Computed values

compound	space group	method	volume [Å³ per atom]	lab value
Mg₂CdSe₃	Cc, monoclinic	r2SCAN meta-GGA	27.0	-
Rb5Bi2Sb2	C2/m	r²SCAN+rVV10	44.5	-
Sc₂GeTe₄	C2/m, monoclinic	r²SCAN+rVV10	29.3	-
Th₂Tl₃	P4/m, tetragonal	r2SCAN meta-GGA	29.0	-
Ca₂Sn₃O₈	C2/m, monoclinic	r2SCAN meta-GGA	13.9	-
CaSc₂O₄	Pnma, orthorhombic	HSE06 hybrid DFT	11.7	volume 12.20 Å³/atom (diffraction)
Sn₂Te₃	C2/m, monoclinic	r²SCAN+rVV10	39.8	-
CaCuBi	P6₃/mmc, hexagonal	r2SCAN meta-GGA	24.8	-
Mg2RuH6	Fm-3m	r2SCAN meta-GGA	8.0	-
Hf₄BN₃	R3̄m, rhombohedral	r2SCAN meta-GGA	12.2	-
kesterite Cu₂ZnSnSe₄	-	r²SCAN+rVV10	22.8	Cu2ZnSnSe4 (I-42m): volume 22.93 Å³/atom (diffraction)
Ba₂GdWO₆	Fm3̄m, cubic	r2SCAN meta-GGA	15.2	-
Hf₃Nb₂B₆	Cmmm, orthorhombic	r2SCAN meta-GGA	11.5	-
Cs₄O	I4₁/amd, tetragonal	rev-vdW-DF2	76.9	-
Ga2Ge4O10(O2)	P-1	r²SCAN+rVV10	13.2	-
Mn₂Fe₅Al	R3̄m, rhombohedral	r2SCAN meta-GGA	12.6	-